Calculated properties

trigonal CdZn5SSe5 (P3m1, no. 156), [11-20] axis strained uniaxially by -0.8%; DFT (r2SCAN); volume 23 Å³/atom
tetragonal Ag2MgSiTe4 (I-4, no. 82); DFT (r2SCAN); volume 31 Å³/atom
chalcopyrite AgAlS2 (I-42d), +2% biaxial strain in the (100) plane; PET-OMat-S+D3(BJ) (machine-learned potential); volume 21 Å³/atom; vs experiment: unstrained AgAlS2 (I-42d): volume = 20.80 Å³/atom (diffraction)
tetragonal CaCrS2 (P4/nmm, no. 129); DFT (r2SCAN); volume 22 Å³/atom